formula	symmetry	system	theory	remark	result	experiment
Cs1 Nd1 O2	R3̄m	-	r²SCAN	-	formation energy -2.79 eV per atom	-
C6 Nb1 Ti5	P3̄m1	-	PET-OMat-S (machine-learned potential)	-	volume 10.4 Å³ per atom	-
Ti1 V1 W1	P4/nmm	-	HSE	-	volume 15.3 Å³ per atom	-
Cd1 Cu2 S2 Se2 Sn1	Fmm2	-	r²SCAN	-	lowest optical phonon at the zone centre (negative if imaginary) 52.36 cm⁻¹; mean lattice thermal conductivity at 300 K 4.992 W/(m K); mean lattice thermal conductivity at 300 K with a single isotope of each element 5.037 W/(m K)	-
As1 In6 N1 P4	R3	-1% (0001) biaxial strain	SevenNet-l3i5+D3(BJ) (machine-learned potential)	-	volume 23.5 Å³ per atom	-
Cd1 Mg2 Se5 Zn2	R3m	-	PBEsol0	-	calculated band gap 2.91 eV	-
HfPbS3Te	P3m1	-	optB86b-vdW	-	density of states within about 0.2 eV of the Fermi level 0.398 states/eV per atom	-
Nb6MoW3	Amm2	-	r²SCAN	-	volume 17.0 Å³ per atom	-
zinc telluride (ZnTe)	P6₄22	under uniaxial strain of +2.25% in the [0001] direction	WC	-	energy relative to the unstrained cell 2.667 meV/atom; uniaxial stress, positive in tension 1.547 GPa	-
orthorhombic lanthanum orthotantalate	-	(010)-plane biaxial strain: -3.6%, cell clamped out of plane	PET-MAD-S 1.6 (machine-learned potential)	-	energy relative to the unstrained cell 53.85 meV/atom; mean in-plane stress, positive in tension -19.23 GPa	-
TiIr	Cmmm	-	vdW-DF	-	calculated band gap 0.00 eV	TiIr (phase not stated): band gap = 0 eV (a metal, no gap)
tetragonal barium molybdate(VI)	-	-	GGA-PBEsol	-	formation energy -2.60 eV per atom	formation enthalpy = -1548 kJ/mol (scheelite, tetragonal, powder, 298.15 K, solution calorimetry)
As1 In5 N2 P2	R3m	-	PET-MAD-S 1.6 (machine-learned potential)	without LO-TO splitting	highest zone-center phonon frequency 540 cm⁻¹	-
Br2 I4 Mo1 Rb2	I4/mmm	-	GGA-PBEsol	-	density of states within about 0.2 eV of the Fermi level 0.548 states/eV per atom; spin polarisation near the Fermi level 99.87 %; largest spin moment on one atom 1.524 μB	-
Ge1 Si7 Ta4	Pmm2	fixed W₄GeSi₇ cell	HSE	-	density of states within about 0.4 eV of the Fermi level 0.218 states/eV per atom	-
Be1 Cu2 Sn1 Te4	I4̄	under uniaxial strain of -1.6% in the [100] direction	MACE-MPA-0 (machine-learned potential)	-	volume 27.7 Å³ per atom	-
ZrTiPt2Si2	P-4m2	-	LMBJ	-	hole mass (harmonic mean over directions) 0.615 m_e	-
TiOs2Pb	Fm-3m	-	HSE	without LO-TO splitting	highest zone-center phonon frequency 213 cm⁻¹	-
Al1 Ga1 In3 P5	Cm	at 2 GPa	DD-RSH-CAM	-	calculated band gap 2.15 eV	-
Cd1 S1 Se5 Zn5	Pm	fixed MgZn₅SSe₅ cell	HSE	-	calculated band gap 2.35 eV	-
Cu1 Ir1 Mg4	I422	-	AM05	-	density of states within about 0.4 eV of the Fermi level 0.295 states/eV per atom	-
As2 Nb1 P2 V1	Cm	-	r²SCAN	without LO-TO splitting	highest zone-center phonon frequency 370 cm⁻¹	-
Cu2 Hg1 S2 Se2 Sn1	Fmm2	-	HISS	-	hole mass (harmonic mean over directions) 0.974 m_e	-
CdMg5S5Se	P3m1	-	optB86b-vdW	-	mean electron effective mass 0.26 electron masses	-
Co1 Nb10 Rh1	C2/m	-1.5% (100) biaxial strain	PET-OMat-S (machine-learned potential)	without LO-TO splitting	highest zone-center phonon frequency 244 cm⁻¹	-
S5 Sc4 Se1	Pm	-	r²SCAN	-	formation energy -2.15 eV per atom	-
S3 Se1 Te1 Zn5	R3m	-	r²SCAN+D3(BJ)-ATM	-	hole mass (harmonic mean over directions) 0.319 m_e	-
Mn3Ge4S3Se4	R3m	-	r²SCAN	not the ground state	largest spin moment on one atom 4.634 μB	-
Al2 S5 Se1 Zn3	R3	-1% (0001) biaxial strain	RS-DDH	-	calculated band gap 3.83 eV	-
Sb5AsP6	P31m	-	HSE06+D3(BJ)	-	formation energy 0.18 eV per atom	-
Au1 Hf1	P4/nmm	-	MACE-MPA-0 (machine-learned potential)	-	volume 19.2 Å³ per atom	-
zinc-blende InP	F-43m	+1% biaxial strain in the (110) plane	r²SCAN0	-	calculated band gap 2.29 eV	unstrained InP (cubic (-43m), F-43m): band gap = 1.35 eV